compound & space group & system & experiment & theory & result \\
\hline
RbNaTa2O6 & Fm-3m & metal: Na & - & a search for the voltage window (r2SCAN), in part estimated by learned potentials & anodic limit vs. Na 3.38 V; first-step Na extraction capacity 32 mAh/g \\
TlLaO2 & P-3m1 & - & - & DFT-HSE06 & computed smallest valence-to-conduction band separation at the same k-point 2.89 eV \\
Sr3NiCoO5 & C2/c & - & - & r2SCAN+U & ΔHf -2.3 eV per atom \\
TbPdTl & P-62m & - & volume = 21.80 Å³/atom (diffraction) & DFT-PBE & mean atomic volume 23 Å³/atom \\
La2Ni12Zn5 & R32 & - & - & DFT-r2SCAN & ΔHf -0.2 eV per atom \\
VOsSi & P63/mmc & - & - & DFT-PBE & mean atomic volume 13 Å³/atom \\
LaCo4B & Cmmm & no spin & - & DFT-r2SCAN & ΔHf 0.0 eV per atom \\
Ca3MoO6 & R-3 & - & - & DFT-r2SCAN & volumetric mass density 3.76 g/cm3; energy above the lowest-energy combination of other phases -1 meV atom⁻¹; cohesive energy (E_coh) 5.83 eV per atom \\